* tetragonal Ba₃Lu₂O₇ [I4/mmm, no. 139], (110) biaxial strain, ε = +2%: r2SCAN (remark: without LO-TO splitting) top optical phonon 530 cm⁻¹
* orthorhombic InBiO₄ [Cmcm, no. 63]: MACE-MPA-0 (machine-learned potential) (remark: without LO-TO splitting) top optical phonon 620 cm⁻¹
* rhombohedral CsOsF₆ [R3̄m, no. 166], +2.4% [11̄00]/[112̄0] shear strain: PBEsol (remark: without LO-TO splitting) top optical phonon 664 cm⁻¹
* monoclinic WAs₂ [C2/m, no. 12], ε_[010] = +3%, uniaxial: PBEsol (remark: without LO-TO splitting) top optical phonon 291 cm⁻¹
* cubic HfZrMoCu [F4̄3m, no. 216], in the unit cell of HfZrMoIr: r2SCAN (remark: without LO-TO splitting) top optical phonon 195 cm⁻¹
* tetragonal Ta₃W₂Nb [P4/mmm, no. 123]: SG4 (remark: without LO-TO splitting) top optical phonon 212 cm⁻¹
* monoclinic CdH₄O₂Br₂ [C2/m, no. 12], in the unit cell of MgH₄O₂Br₂: r2SCAN (remark: without LO-TO splitting) top optical phonon 3588 cm⁻¹
* orthorhombic Ag₂HgSnS₂Se₂ [Fmm2, no. 42]: LDA (remark: without LO-TO splitting) top optical phonon 307 cm⁻¹
* SrHfO3 [R-3]: r2SCAN (remark: without LO-TO splitting) top optical phonon 665 cm⁻¹
* Ba2SrS3 [Immm]: r2SCAN (remark: without LO-TO splitting) top optical phonon 214 cm⁻¹
* trigonal TiHfV₂N₄ [P3m1, no. 156]: PBEsol (remark: without LO-TO splitting) top optical phonon 696 cm⁻¹
* monoclinic Ga₃AlN₂P₂ [Cm, no. 8]: PET-OMAD-S (machine-learned potential) (remark: without LO-TO splitting) top optical phonon 553 cm⁻¹
* trigonal Cd₂Hg₂SSe₃ [P3m1, no. 156]: MACE-MPA-0 (machine-learned potential) (remark: without LO-TO splitting) top optical phonon 235 cm⁻¹
* monoclinic NiBi₂ [C2/m, no. 12], ε_[001] = +2.4%, uniaxial: r2SCAN (remark: without LO-TO splitting) top optical phonon 216 cm⁻¹
* VCo3Al2 [P4/mmm]: PBEsol (remark: without LO-TO splitting) top optical phonon 373 cm⁻¹
* cubic K₂NaIrH₆ [Fm3̄m, no. 225]: PBEsol (remark: without LO-TO splitting) top optical phonon 2035 cm⁻¹
* orthorhombic ZrGeO₄ [Cmmm, no. 65], (001) biaxial strain, ε = -3%: PBEsol (remark: without LO-TO splitting) top optical phonon 839 cm⁻¹ [measured: unstrained ZrGeO4 (I41/a): highest zone-centre phonon = 802 cm⁻¹ (powder, Raman spectroscopy)]
* trigonal Ti₃V₃Al₂C₄ [P3̄m1, no. 164]: PET-MAD-S 1.6 (machine-learned potential) (remark: without LO-TO splitting) top optical phonon 667 cm⁻¹
* orthorhombic Au₂SnSSe₂ [Cmc2₁, no. 36]: PET-MAD-S 1.6 (machine-learned potential) (remark: doubtful: it relaxed to a cell whose proportions differ from the given one's by over 8%; without LO-TO splitting) top optical phonon 343 cm⁻¹
* rhombohedral SrSnSe₂ [R3̄m, no. 166]: LDA (remark: without LO-TO splitting) top optical phonon 159 cm⁻¹
* Rb2MgThSe4 [P2/m]: PBEsol (remark: without LO-TO splitting) top optical phonon 220 cm⁻¹
* trigonal In₂GaPAs₂ [P3m1, no. 156]: PBEsol (remark: without LO-TO splitting) top optical phonon 315 cm⁻¹
* monoclinic MgCd₃S₄ [C2/m, no. 12]: PET-OMat-S (machine-learned potential) (remark: without LO-TO splitting) top optical phonon 265 cm⁻¹
* hexagonal TiIrAs [P6̄2m, no. 189]: PBEsol (remark: without LO-TO splitting) top optical phonon 284 cm⁻¹